BiSSbTe2 [No. 160] by r²SCAN+rVV10 → K0 31 GPa
O7SbSm3 [No. 63] by r2SCAN → K0 165 GPa
Al4Au3Ca2Zn [No. 115] by r2SCAN → K0 85 GPa
Ca2Si3Zn6 [No. 189] by r2SCAN → K0 73 GPa
CoGa3GeY [No. 107] by r2SCAN → K0 97 GPa
Ge4La3Zn2 [No. 12] by r2SCAN → K0 77 GPa
LaCu13 [Fm-3c] by r2SCAN → K0 131 GPa
Ba6Mn5O15 [No. 155] by r²SCAN+U → K0 104 GPa
Ag2RhZn5 [No. 139] by r2SCAN → K0 125 GPa
Br3CaNa [No. 148] by r²SCAN+rVV10 → K0 24 GPa
Ti2MnSi2 [P4/mbm] by r2SCAN → K0 135 GPa
Cu2Mg2Rh [No. 166] by r2SCAN → K0 102 GPa
Cr3O12SrTi4 [No. 204] by r²SCAN+U → K0 218 GPa
CuAu-ordered CuInS2 [No. 115] by r2SCAN → K0 74 GPa [measured: CuInS2 (I-42d): bulk modulus 75 GPa]
GaMgSc2 [No. 123] by r2SCAN → K0 66 GPa
CaCrF6 [No. 148] by r²SCAN+U → K0 12 GPa